Computed values

formula, space group, case, experimental value, method, remark, result
Ta2Hf, P-62m, -, -, r2SCAN, -, DOS near EF (about ±0.2 eV) 1.346 states/eV per atom
CsKMg2Sb2, P4mm, -, -, PET-OMat-S+D3(BJ) (machine-learned potential), without LO-TO splitting, highest-frequency Γ mode without LO–TO splitting 263 1/cm
In5Al2P4As3, R3m, +0.8% biaxial strain in the (0001) plane, -, PET-OMAD-S+D3(BJ) (machine-learned potential), -, cell volume per atom 24.6 Å³/atom
Cd3PCl3, Pm, -, -, r2SCAN, -, average electron effective mass 0.26 m_0
H2HgNCl, Pmma, -1% uniaxial strain along [010], -, LDA, without LO-TO splitting, highest-frequency Γ mode without LO–TO splitting 3118 1/cm
infinite-layer CuCaO2, -, -0.75% [110] uniaxial strain, "CuCaO2 (infinite-layer, P4/mmm): highest zone-centre phonon 573 cm⁻¹ (film, 300 K, infrared reflectivity)", LDA, without LO-TO splitting, highest-frequency Γ mode without LO–TO splitting 643 1/cm
AlY2Si3, Imm2, -, -, optB88-vdW, -, DOS near EF (about ±0.2 eV) 0.384 states/eV per atom
PbLi2GeCl6, R3, -, -, GW (G0W0@HSE06), -, theoretical energy gap 5.95 eV